| compound | symmetry | theory | E_form [eV/atom] | experimental value |
|---|---|---|---|---|
| YLa2C6 | C2/m, no. 12 | optB86b-vdW | -0.27 | - |
| TaZr2C2 | C2/c, no. 15 | DFT (r2SCAN) | -0.81 | - |
| NiNd3Te | P21/m, no. 11 | DFT (r2SCAN) | -0.77 | - |
| C15 Co2Zr | Fd-3m, no. 227 | DFT (r2SCAN) | -0.21 | formation enthalpy -107 kJ/mol (298 K, direct synthesis calorimetry) |
| Cu2Ti3 | P4/nmm, no. 129 | DFT (r2SCAN) | -0.11 | - |
| Sr3InP3 | Pnma | r²SCAN+rVV10 | -1.16 | - |
| AlHg2CuS4 | I-42m, no. 121 | r²SCAN+rVV10 | -0.57 | - |
| HfZr2Sb4 | I-42d | r²SCAN+rVV10 | -0.54 | - |